Calculated properties

Within PBE+D3, ordered Ga0.625Al0.375Se (P3m1) (remark: doubtful: it includes the strain energy of another functional's geometry) is found to have a formation enthalpy of -0.66 eV per atom. Within PET-OMAD-S+D3(BJ) (machine-learned potential), WMo3S4Se4 (P3m1) (+1.8% shear strain between [11-20] and [1-100]) is found to have an E_strain of 1.400 meV atom⁻¹ and a shear stress component of 1.440 GPa. Within MACE-MPA-0 (machine-learned potential), hafnium(IV) oxide (Pbca) is found to have a VRH shear modulus G of 72.25 GPa, a Young's modulus E in the Hill approximation of 190.7 GPa, a Voigt-Reuss-Hill Poisson ratio ν_VRH of 0.320, a longitudinal wave velocity of the polycrystalline aggregate of 5.575 km s⁻¹, a transverse acoustic velocity v_T in polycrystalline form of 2.870 km s⁻¹ and a Debye temperature (elastic) of 404.0 K. When HfO2 (P21/c) is measured, the shear modulus is 109.2 GPa (powder, sonic resonance at room temperature) and the Debye temperature is 484 K (polycrystal, from elastic constants, from sonic-resonance elastic moduli). When HfO2 (monoclinic, P21/c) is measured, the Young's modulus is 240 GPa (298 K). When HfO2 (phase not stated) is measured, the Poisson's ratio is 0.25 (bulk value). NaLiS2 (P63/mmc) (-1.5% biaxial strain in the (0001) plane) was studied in revTPSS, where its E_strain equals 2.329 meV atom⁻¹ and its mean in-plane stress σ_∥ (positive = tensile) equals -1.180 GPa. InAlPCl (R3m) was studied in r2SCAN+D3(BJ), where its calculated energy band gap equals 0.74 eV. Ag2CuSn (Pmm2) ((001) plane strained biaxially by +2%) was studied in GGA-PBEsol (remark: doubtful: the k-mesh, or the interpolation on it, may be too coarse), where its density of states within about 0.2 eV of the Fermi energy equals 0.263 states/eV per atom. Cd4SSeTe2 (Pm) was studied in LDA, where its formation enthalpy equals -0.46 eV per atom. ScIn2GaN4 (Cm) (-1% biaxial strain in the (001) plane) was studied in HSE06, where its calculated energy band gap equals 2.10 eV. Within GGA-PBEsol, K4BeP2 (R-3m) is found to have a min. optical phonon freq. at Γ (imag. as negative) of 54.79 cm-1. CuScO2 (P4/mmm) was studied in GGA-PBE, where its density equals 5.433 g/cm3, its average nearest-neighbor distance equals 2.056 Å, its lattice parameter a equals 3.877 Å, its lattice parameter c equals 2.857 Å and its ⟨d⟩ from the Sc site to its 4 NNs equals 2.408 Å. Within LDA, Ag2PbTiO4 (P-3m1) (at 4 GPa) is found to have a lattice parameter a of 3.128 Å, a lattice parameter c of 12.74 Å, a density of 8.223 g/cm3, an average nearest-neighbor distance of 2.040 Å and a ⟨d⟩ from the Ti site to its 6 NNs of 2.028 Å. ordered Ge1.5Si1.5N4 (Imm2) ((001) plane strained biaxially by -1%) was studied in GGA-PBE (remark: doubtful), where its hole effective mass (harmonic mean over directions) equals 0.779 m0. Within EAM (force field), PdNiAg2 (Pmmm) ((010) plane strained biaxially by -0.8%) is found to have an E_strain of 0.722 meV atom⁻¹ and a mean in-plane stress σ_∥ (positive = tensile) of -0.978 GPa. Ta6C5 (C2/m) (on the lattice of Mo6C5) was studied in r²SCAN, where its average nearest-neighbor distance equals 2.139 Å and its ⟨d⟩ from the Ta site to its 5 NNs equals 2.178 Å. Within AM05, InGaO3 (R3c) ((0001) plane strained biaxially by -1.5%) is found to have a volume per atom of 11.1 Å³ per atom. When unstrained InGaO3 (P63/mmc) is measured, the volume is 11.42 Å³/atom (diffraction). B2 RuAl (Pm-3m) (+2.4% uniaxial strain along [001], other dimensions held) was studied in SevenNet-l3i5 (machine-learned potential), where its min. optical phonon freq. at Γ (imag. as negative) equals 216.4 cm-1.